YSc2Al2N5 in C2/m, +0.5% biaxial strain in the (001) plane | r2SCAN | maximum first-shell Sc–neighbour separation r_max: 2.336 Å | out-of-plane strain normal to (001): -0.194 %
Ca3Ti2O7 in I4/mmm | vdW-DF-cx | theoretical minimum direct band gap: 2.284 eV; vs measured: Ca3Ti2O7 (Cmc21): band gap 3.94 eV (single crystal, 300 K, optical absorption)
MgAgAlSe3 in Cc | HSE06 | volumetric mass density: 4.332 g/cm^3 | average nearest-neighbour interatomic distance: 2.446 Å | cell parameter a: 7.106 Å | b-axis lattice constant: 12.70 Å | c: 7.006 Å | β (conventional cell): 106.2 degrees
BeAu2SiTe4 in I-42m | PBEsol | enthalpy of formation: -0.03 eV atom⁻¹
Na2PbHfSe4 in P2/m | PET-OMat-S (machine-learned potential) (remark: without LO-TO splitting) | ω_max(Γ): 182 cm-1
BaNa2GeSSe3 in Cm, -1% biaxial strain in the (001) plane | HSE06 | maximum first-shell Se–neighbour separation r_max: 2.362 Å | out-of-plane strain normal to (001): 1.310 %
CaCuO2 in P21/m, under an applied pressure of 2 GPa | OFR2 | N(E) within ~0.2 eV of EF: 0.236 states/eV per atom
ZrVS2Se2 in P-6m2 | HSE06+D3(BJ) | N(E) within ~0.2 eV of EF: 0.126 states/eV per atom | degree of spin polarisation around EF: 51.40 % | largest atomic spin magnetic moment: 1.330 μB
Co4P4Se3S in R3 | HSE06 | volume per atom: 14.0 Å³ per atom
SrPdFeAs2 in F222, under uniaxial strain of +2.4% in the [001] direction | PET-OMat-S (machine-learned potential) | volume per atom: 20.2 Å³ per atom
SnCd3SeTe3 in R3m | PBEsol (remark: doubtful: the gap is so narrow that the bands may be inverted) | mh* (harmonic average over directions): 1.251 m₀
HgIn4Sb4Te in R3m, fixed HgIn4As4Te cell | r2SCAN | average nearest-neighbour interatomic distance: 2.668 Å | average Sb-site bond length (4 nearest neighbors): 2.677 Å
thallium(I) oxide in R-3m | rev-vdW-DF2 | theoretical minimum direct band gap: 0.531 eV
Al5MoRh4 in P4/mmm, fixed Ti5MoRh4 cell | LDA | N(E) within ~0.2 eV of EF: 0.675 states/eV per atom | largest atomic spin magnetic moment: 0.000 μB | degree of spin polarisation around EF: 0.64 %
C15 ZrCr2 in Fd-3m, +3% biaxial strain in the (111) plane | LDA+SOC | N(E) within ~0.2 eV of EF: 0.713 states/eV per atom
Mg6MnAs2 in P-62m, -1.5% uniaxial strain along [0001] | TM | volume per atom: 19.4 Å³ per atom
silver niobate in C2/m | PBEsol | photon energy at which the absorption coefficient reaches 10 μm⁻¹: 2.673 eV | R at 589 nm: 21.94 % | n(589 nm): 2.762 | optical extinction coefficient at a wavelength of 589 nm: 0.015 | n(193 nm): 2.043 | optical extinction coefficient at a wavelength of 193 nm: 1.066
FeIrPt6 in I4/mmm | PBEsol+DMFT | theoretical Eg: 0.00 eV
C14H22Cl2Cu2N4O2 in P-1, under an applied pressure of 2 GPa | r²SCAN+D3(BJ) | cell parameter a: 3.856 Å | b-axis lattice constant: 8.180 Å | c: 12.51 Å | volumetric mass density: 2.060 g/cm^3 | average nearest-neighbour interatomic distance: 1.229 Å | smallest first-neighbour distance of nitrogen: 1.340 Å
Ni5GeAs in P4/mmm | r2SCAN | enthalpy of formation: -0.24 eV atom⁻¹
HgCoS2 in R-3m | PBEsol | enthalpy of formation: -0.34 eV atom⁻¹
ScNbRuIn in P4mm | r2SCAN | volume per atom: 18.7 Å³ per atom
LaIr2GeSi in I4mm | HSE06 | lowest zone-center optical phonon frequency (negative if imaginary): 115.9 cm-1
Mg3HgS4 in P-43m | PET-OMAD-S (machine-learned potential) | longitudinal wave velocity of the polycrystalline aggregate: 4.680 km s⁻¹ | polycrystalline transverse sound velocity: 2.141 km s⁻¹ | Debye temperature from elastic constants: 252.1 K
ordered FeSi0.25Ge0.75 in Cm, (010)-layered antiferromagnetic order | PBEsol | N(E) within ~0.4 eV of EF: 0.956 states/eV per atom | largest atomic spin magnetic moment: 1.289 μB | energy relative to the ferromagnetically initialized state: 35.50 meV per Fe atom
CaSn2Te3 in P-3m1 | optB86b-vdW | theoretical Eg: 0.62 eV
Ca3Cu2Hg2P4 in P-3m1 | BEEF-vdW (remark: doubtful: the gap is so narrow that the bands may be inverted) | mh* (harmonic average over directions): 0.120 m₀
Pt4Zn3Al in I4/mmm | PBEsol | N(E) within ~0.2 eV of EF: 0.213 states/eV per atom | Voigt–Reuss–Hill shear modulus: 80.57 GPa | Hill-averaged Young's modulus: 213.7 GPa | C11: 295.5 GPa | C12: 165.2 GPa | C13: 163.8 GPa
CdLaAu2Zn2 in P-3m1 | HSE06 | volume per atom: 21.0 Å³ per atom
AgI3 in R-3m | GW (G0W0 from HSE06) | theoretical Eg: 1.57 eV
HfZr4C4As in I4/mmm | r2SCAN | N(E) within ~0.2 eV of EF: 0.183 states/eV per atom
FeCo2Rh in I-4m2, fixed FeIr2Rh cell | HSE06 | N(E) within ~0.2 eV of EF: 0.394 states/eV per atom | degree of spin polarisation around EF: -45.26 % | largest atomic spin magnetic moment: 3.499 μB